lüneburgite (Mg3[BPO4(OH)3]2·6H2O): calculated and measured properties

Volume
- measured: 8.28 Å³/atom (diffraction)
- calculated, r2SCAN+rVV10: 8.03 Å³/atom

Density
- measured: 2.204 g/cm³ (lünebergite, X-ray density)
- calculated, r2SCAN+rVV10: 2.27 g/cm³